Computed values

Ta₁₀Ge₅Si in #42 was studied in MACE-MPA-0 (machine-learned potential) (remark: without LO-TO splitting), where its highest zone-center phonon equals 401 cm⁻¹.
Within LDA, InGa₂Al₂P₅ (indium gallium aluminum phosphide) in #44 (-3.6% biaxial strain in the (010) plane, other dimensions held) is found to have a mean distance to the nearest neighbour of 2.306 Å, a shortest distance from Al to its first shell of neighbours of 2.295 Å and a longest distance from Al to its first shell of neighbours of 2.312 Å.
beta-tridymite SiO₂ in #194 was studied in HSE06@PBE, where its calculated band gap equals 7.19 eV. Experiment gives SiO2 (amorphous, fused silica) a band gap of 8.9 eV.
Within rev-vdW-DF2, CoNiGeSi in #31 (-0.75% uniaxial strain along [100]) is found to have a density of states within about 0.2 eV of the Fermi level of 0.376 states/eV per atom.
beta-Si3N4 in P63/m (+1.6% uniaxial strain along [0001]) was studied in GFN1-xTB (tight binding), where its hole mass (harmonic mean over directions) equals 1.672 m_e, its energy relative to the unstrained cell equals 2.852 meV/atom and its uniaxial stress, positive in tension equals 5.010 GPa.
Mg3Y2As4 in P-43m (+1.5% biaxial strain in the (001) plane) was studied in GGA-PBE, where its density equals 3.402 g/cm³, its mean distance to the nearest neighbour equals 2.762 Å, its shortest distance from Y to its first shell of neighbours equals 2.736 Å, its longest distance from Y to its first shell of neighbours equals 2.853 Å and its strain normal to the (001) plane equals -1.290 %.
Within GGA-PBEsol, Cs2AgGaCl6 in P4/mmm (at 4 GPa) is found to have a lattice constant a of 4.922 Å, a lattice constant c of 9.915 Å, a density of 4.536 g/cm³, a mean distance to the nearest neighbour of 2.597 Å, a shortest distance from Ag to its first shell of neighbours of 2.461 Å and a longest distance from Ag to its first shell of neighbours of 2.461 Å.
Within PET-MAD-S 1.6 (machine-learned potential), Ti₄CN₃ in #12 (remark: without LO-TO splitting) is found to have a highest zone-center phonon of 638 cm⁻¹.
SiWO₅ in #107 was studied in HSE06@PBE, where its calculated band gap equals 3.55 eV.
Within GGA-PBEsol, NaAgTa2O6 in R3 is found to have a volume of 11.9 Å³ per atom.
Within HSE06, Sr₂TiPbO₆ (strontium titanium lead oxide) in #38 is found to have a calculated smallest direct gap of 3.030 eV.
β-Ti was studied in RPBE, where its volume equals 17.8 Å³ per atom. Measurements on Ti (Im-3m) find a volume of 17.68 Å³/atom (298 K, diffraction).
Pb₂AlTaO₆ (lead aluminum tantalum oxide) in #123 (+0.5% biaxial strain in the (001) plane) was studied in GGA-PBE (remark: doubtful), where its electron effective mass equals 0.44 electron masses.
Within RPBE, β-Sn₃N₄ (remark: doubtful: it includes the strain energy of another functional's geometry) is found to have an energy relative to the P31c structure of 1.89 meV/atom.
Within MACE-MPA-0 (machine-learned potential), Ca₃Cu₃SbPAs in #174 (remark: without LO-TO splitting) is found to have a highest zone-center phonon of 254 cm⁻¹.
Within HSE06@PBE, YAlSe₃ (yttrium aluminum selenide) in #194 is found to have a calculated band gap of 0.98 eV.
M'-YTaO₄ in #13 was studied in GGA-PBE (remark: doubtful: it includes the strain energy of another functional's geometry), where its energy relative to the P-4m2 structure equals -231.2 meV/atom.
Within GGA-PBEsol, Ga3AlO6 in Cm (+1.5% biaxial strain in the (001) plane) is found to have an energy relative to the unstrained cell of 4.174 meV/atom and a mean in-plane stress, positive in tension of 5.017 GPa.
A sheet of SnBi2Te4 was studied in LDA, where its lowest optical phonon at the zone centre (negative if imaginary) equals 28.56 cm⁻¹.
ZrMoN₂ (zirconium molybdenum nitride) in #187 (-0.5% biaxial strain in the (0001) plane) was studied in GGA-PBEsol, where its lattice constant a equals 3.605 Å, its lattice constant c equals 4.429 Å, its density equals 7.167 g/cm³, its mean distance to the nearest neighbour equals 2.081 Å, its shortest distance from N to its first shell of neighbours equals 2.081 Å and its longest distance from N to its first shell of neighbours equals 2.215 Å.
Within PBE+D3(BJ), BaSrO₂₀ (barium strontium oxide) in #89 (-1% uniaxial strain along [110]) is found to have a density of states within about 0.4 eV of the Fermi level of 0.586 states/eV per atom, an energy relative to the unstrained cell of 0.221 meV/atom and a uniaxial stress, positive in tension of -0.347 GPa.
Within r²SCAN, KGeI₃ in #221 is found to have a formation energy of -0.93 eV per atom.
hexagonal Ni₂In in #194 was studied in LDA, where its formation energy equals -0.08 eV per atom.
CuAu-ordered Ga₂PAs (+1% uniaxial strain along [001], other dimensions held) was studied in GGA-PBEsol (remark: without LO-TO splitting), where its highest zone-center phonon equals 339 cm⁻¹.
Within GGA-PBEsol, intermetallic YHfRu₂ in #123 (on the lattice of ScHfRu2) is found to have a density of states within about 0.2 eV of the Fermi level of 0.360 states/eV per atom and a mean Fermi velocity of 7.476 10⁵ m/s.
NbZr₂TiO₈ (niobium zirconium titanium oxide) in #82 was studied in r²SCAN, where its calculated band gap equals 0.00 eV.
Within GGA-PBE, HfNi2Si2 in I4/mmm is found to have a lattice constant a of 3.753 Å, a lattice constant c of 9.690 Å, a density of 8.566 g/cm³ and a mean distance to the nearest neighbour of 2.391 Å.
Within PET-OMat-S (machine-learned potential), W₂CrO₉ (tungsten chromium oxide) in #123 is found to have a bulk modulus of 154 GPa.
Within GGA-PBEsol, InAlO₃ (indium aluminum oxide) in #161 (+1.5% uniaxial strain along [1-100]) is found to have an electron effective mass of 0.28 electron masses.
intermetallic Rb₃Bi₂ in #15 was studied in GGA-PBEsol, where its mean distance from the Rb site to its 10 nearest neighbours equals 3.967 Å.
Within r²SCAN, TaTiSi2 in Pmc21 (remark: doubtful) is found to have a density of states at the Fermi level of 0.430 states/eV per atom.
intermetallic MoAl₂ in #141 (+1% biaxial strain in the (001) plane) was studied in GGA-PBE, where its volume equals 15.4 Å³ per atom.